Simulation summary

Within r2SCAN, the point defect Zr_{Sc} in Ga₂Cu₂ScY [P-3m1] (substituted fraction x = 1/6) is found to have an a-axis length of 4.256 Å, a lattice parameter c of 6.809 Å, a doped-site bond distance d_avg, averaged over the 12 nearest neighbours of 2.850 Å and a relative change in volume per atom of 0.122 %.
Sc₂GeTe₄ [I-4m2] was studied in r2SCAN, where its electron effective mass m* equals 0.46 m0.
The point defect Lu_{Sc} in ScCaB₄ [P6/mmm] (substituted fraction x = 1/4) was studied in WC, where its electronic density of states near the Fermi level (within about 0.4 eV) equals 0.256 states/eV per atom.
Measurements on CsH (Fm-3m) find a volume of 32.40 Å³/atom (diffraction). CsCl-type cesium hydride [Pm-3m] was studied in vdW-DF-C09, where its average volume per atom equals 25.9 Å3/atom.
Sr4PbO6 [R-3c] was studied in MS2, where its electron effective mass m* equals 0.39 m0.
MgGeSbAs [I2₁2₁2₁] was studied in r2SCAN, where its harmonic mean of the directional hole effective masses equals 0.146 m0 and its energy relative to the composition-weighted average of MgGeAs₂ and MgGeSb₂ in their I-42d forms equals 24.34 meV atom⁻¹.
O substituting for N in NiCN2 [Cmcm] (1 in 16) was studied in PBEsol, where its a-axis length equals 3.072 Å, its cell length b equals 5.285 Å, its lattice parameter c equals 9.226 Å, its average nearest-neighbor distance at the doped site equals 1.215 Å and its relative change in volume per atom equals 0.861 %.
Within r2SCAN, the (10-11) surface of Ti₂Al₂BaO₈ [P-3] (t_film = 4.1 Å) is found to have a calculated band gap of 4.70 eV.